DFT results

Nb₂O₅ in Pmmn
functional: PBE0@PBE
computed lowest direct band-gap energy E_dir: 5.646 eV
measured: Nb2O5 (orthorhombic T-phase, Pbam): band gap 3.42 eV (powder, UV-vis spectroscopy)

graphite (C) in P6₃/mmc, O on a lattice site (OC) (site 1 of 2), 1/36 substitution
functional: rev-vdW-DF2
remark: doubtful: it includes the strain energy of another functional's geometry
energy of substitution: 2.70 eV

(100)-oriented HfO₂ surface in P4₂/nmc, slab thickness = 5.3 Å
functional: GGA-PBEsol
VBM depth below vacuum: 4.62 eV

Ge in P43212, (001) surface, 10.7 Å film, hydrogen-capped
functional: HSE
computed band gap E_g: 1.69 eV